Calculated properties

Calculations on BaTa₂Se₂S₄ (Cm, monoclinic) (under 0.5 GPa pressure) with HSE06 yield a calculated energy gap of 1.73 eV.

With RS-DDH, we obtain for Rb₂PbCl₄ (C2/m, monoclinic) a calculated energy gap of 5.52 eV.

Calculations on Pd₃Au₂In₂ (C2/m, monoclinic) (with the lattice vectors of Pd₃Cu₂In₂) with r²SCAN yield a calculated energy gap of 0.00 eV.

Calculations on ZrTi₃O₈ (Pm, monoclinic) ([010] axis strained uniaxially by -2.4%) with DD-RSH-CAM yield a calculated energy gap of 5.33 eV.

Calculations on CsClF (I4/mmm, tetragonal) with PBEsol+D3 yield a calculated energy gap of 3.04 eV.

With HSE06, we obtain for β-SnSe (Cmcm) (+3% biaxial strain in the (001) plane) a calculated energy gap of 0.45 eV. Measurements on unstrained SnSe (orthorhombic (GeS-type, Pnma)) find a band gap of 0.99 eV (single crystal, 20 K, x-polarised optical absorption).

With HSE06+D3(BJ), we obtain for BiSb5Te9 (P3m1) (on the lattice of InSb5Te9) a calculated energy gap of 0.41 eV.

Calculations on TiAg (Pm3̄m, cubic) with SCAN yield a calculated energy gap of 0.00 eV.

Calculations on Sn₂C₉Si₅ (R3m, rhombohedral) with BEEF-vdW yield a calculated energy gap of 0.00 eV.

Calculations on chromium disilicide (CrSi₂) (Fddd, orthorhombic) with PBE0-1/3 (remark: doubtful: the k-points may have missed a band edge, or a crossing of bands) yield a calculated energy gap of 1.80 eV. As measured, CrSi2 (hexagonal) has a band gap of 0.35 eV (indirect, optical measurements).

With M05-2X, we obtain for Te₂Se (R3m, rhombohedral) a calculated energy gap of 2.61 eV.

Calculations on Mn₃NiSi₄ (R3, rhombohedral) with PBEsol+SOC yield a calculated energy gap of 0.00 eV.

Calculations on LaAgSbF (P4/nmm, tetragonal) ([001] axis strained uniaxially by -2%) with HSE06 yield a calculated energy gap of 0.21 eV.

With HSE06, we obtain for B3 magnesium selenide (biaxial ε∥ = -1.5%, (001) plane) a calculated energy gap of 3.65 eV. Experiment gives unstrained MgSe (zinc blende, F-43m) a band gap of 4.05 eV (300 K).

With HSE06+D3(BJ), we obtain for TaPtSSe₃ (P3m1, trigonal) a calculated energy gap of 0.00 eV.

Calculations on InCuS (R3̄m, rhombohedral) with HSE06 yield a calculated energy gap of 0.00 eV.

Calculations on ScCo₃B₂ (P6/mmm, hexagonal) with LDA yield a calculated energy gap of 0.00 eV.

With SCAN0, we obtain for PbAg2GeO4 (I222) a calculated energy gap of 2.80 eV.

With HSE06, we obtain for YVS₄ (I4₁/a, tetragonal) a calculated energy gap of 1.36 eV.

With evGW0@r2SCAN, we obtain for Ga₂Zn₂O₅ (P3̄m1, trigonal) a calculated energy gap of 3.82 eV.

Calculations on NiPt3Si8 (Pm-3m) with BLYP yield a calculated energy gap of 0.00 eV.

Calculations on CaGe₄O₉ (C2, monoclinic) (biaxial ε∥ = +1%, (010) plane) with evGW0@r2SCAN yield a calculated energy gap of 5.96 eV.

With PBEsol, we obtain for RaSrBiSbO₆ (F4̄3m, cubic) a calculated energy gap of 1.62 eV.

Calculations on Cu₃Sc₃SiSe₈ (P4̄, tetragonal) (with the lattice vectors of Cu₃Ga₃SiSe₈) with HSE06 yield a calculated energy gap of 2.29 eV.

Calculations on RbErS₂ (R3̄m, rhombohedral) (under 2 GPa pressure) with r²SCAN yield a calculated energy gap of 0.00 eV.

Calculations on InGaAl4Se6 (Cm) (+1.12% shear strain between [010] and [001]) with LDA yield a calculated energy gap of 1.44 eV.

With PBEsol, we obtain for Zr₃GeO₈ (I4̄2m, tetragonal) (+1.6% strain along [001], no Poisson relaxation) a calculated energy gap of 4.06 eV.

With BLYP, we obtain for Cu₃Tl₂SeS (R3m, rhombohedral) a calculated energy gap of 0.00 eV.

With AK13, we obtain for NaLiMgZrSe₄ (P2/m, monoclinic) (-1.5% strain along [100], no Poisson relaxation) a calculated energy gap of 1.12 eV.

Calculations on Au₅Zn₃ (P4/mmm, tetragonal) (under 5 GPa pressure) with LDA yield a calculated energy gap of 0.00 eV.

With TM, we obtain for RbBrF (I4/mmm, tetragonal) (with the lattice vectors of RbClF) a calculated energy gap of 2.76 eV.

Calculations on Ti₃ZrBi₂P₂ (P6̄m2, hexagonal) (under 5 GPa pressure) with HSE12s+SOC yield a calculated energy gap of 0.00 eV.